Computed values

| Compound | Symmetry | Method | Result | measured |
|---|---|---|---|---|
| TlCrSe2 | P-3m1 | hybrid DFT (HSE06) | theoretical min. direct gap 1.68 eV | - |
| ice VIII (water) | I41/amd | hybrid DFT (HSE06) | theoretical min. direct gap 7.54 eV | H2O (ice, P63/mmc): optical gap = 7.4 eV (ultraviolet absorption edge) |
| LiBiO3 | R-3 | DFT (r2SCAN) | theoretical min. direct gap 1.94 eV | LiBiO3 (Pccn): optical gap = 1.63 eV (diffuse reflectance) |
| Li2MgSnSe4 | Pmn21 | hybrid DFT (HSE06) | theoretical min. direct gap 2.64 eV; theoretical Eg^SOC 2.53 eV | band gap = 2.62 eV (orthorhombic diamond-like, powder, 300 K, UV-vis-NIR diffuse reflectance) |
| NaSn2F5 | I4/mmm | hybrid DFT (HSE06) | theoretical min. direct gap 4.49 eV | - |
| RbNaNb2O6 | Pm | DFT (r2SCAN) | theoretical min. direct gap 2.87 eV | - |
| BaCuSi2P3 | P21/m | hybrid DFT (HSE06) | theoretical min. direct gap 1.72 eV | - |
| GaOCl | Pca21 | HSE06+D3 | theoretical min. direct gap 4.37 eV; theoretical density 3.42 g/cm^3; formation energy with respect to competing phases 0 meV/atom | - |
| Zn5SbTe3Br | P1 | hybrid DFT (HSE06) | theoretical min. direct gap 2.04 eV | - |
| KCaICl2 | Cmcm | r2SCAN+rVV10 | theoretical min. direct gap 4.21 eV | - |
| Cs3Na2TaO5 | C2/c | hybrid DFT (HSE06) | theoretical min. direct gap 4.26 eV; theoretical Eg^SOC 4.19 eV | - |
| Na2(N3)Cl | C2/m | DFT (r2SCAN) | theoretical min. direct gap 5.06 eV | - |
| CsAsF6 | R-3 | hybrid DFT (HSE06) | theoretical min. direct gap 8.40 eV | - |
| CsYSe4 | P4/nbm | hybrid DFT (HSE06) | theoretical min. direct gap 1.95 eV | - |
| Cs3BiF6 | Fm-3m | hybrid DFT (HSE06) | theoretical min. direct gap 6.02 eV; theoretical density 4.56 g/cm^3; formation energy with respect to competing phases 41 meV/atom | - |
| sodium tetrachlorogallate | I-42m | hybrid DFT (HSE06) | theoretical min. direct gap 6.00 eV | - |
| Ca3Ir(CN)3 | P63/m | hybrid DFT (HSE06) | theoretical min. direct gap 1.78 eV | - |
| TlGeF3 | Cm | hybrid DFT (HSE06) | theoretical min. direct gap 4.35 eV | - |
| TlICl | P4/nmm | hybrid DFT (HSE06) | theoretical min. direct gap 1.92 eV | - |
| LiInSeS | Pmm2 | hybrid DFT (HSE06) | theoretical min. direct gap 2.29 eV; theoretical density 3.97 g/cm^3; formation energy with respect to competing phases 11 meV/atom | - |
| NaYZnSe3 | Cmcm | hybrid DFT (HSE06) | theoretical min. direct gap 2.99 eV | - |
| CdSb2Br2 | P-3m1 | hybrid DFT (HSE06) | theoretical min. direct gap 1.31 eV | - |
| Ba2B3S6Cl | P-6 | hybrid DFT (HSE06) | theoretical min. direct gap 3.57 eV; theoretical density 2.57 g/cm^3 | - |
| CsCdP | Cmcm | hybrid DFT (HSE06) | theoretical min. direct gap 1.69 eV; theoretical density 3.95 g/cm^3; formation energy with respect to competing phases 107 meV/atom | - |
| CsRbMoO4 | P-3m1 | DFT (r2SCAN) | theoretical min. direct gap 5.01 eV | - |
| polonium dioxide | Fm-3m | hybrid DFT (HSE06) | theoretical min. direct gap 4.31 eV; theoretical density 10.03 g/cm^3 | density = 8.9 g/cm³ (cubic, 298 K) |
| K2CaMgH6 | Fm-3m | hybrid DFT (HSE06) | theoretical min. direct gap 4.39 eV | - |
| PtTiO4 | Cmmm | DFT (r2SCAN) | theoretical min. direct gap 0.12 eV | - |
| BaSrBiTaO6 | Pc | hybrid DFT (HSE06) | theoretical min. direct gap 3.99 eV; theoretical Eg^SOC 3.20 eV; theoretical density 7.72 g/cm^3; formation energy with respect to competing phases 46 meV/atom | - |
| Ti3O5F2 | I-4m2 | hybrid DFT (HSE06) | theoretical min. direct gap 3.80 eV | - |
| strontium amide | I41/amd | hybrid DFT (HSE06) | theoretical min. direct gap 3.90 eV | - |
| CsPbF3 | R3c | hybrid DFT (HSE06) | theoretical min. direct gap 4.83 eV | - |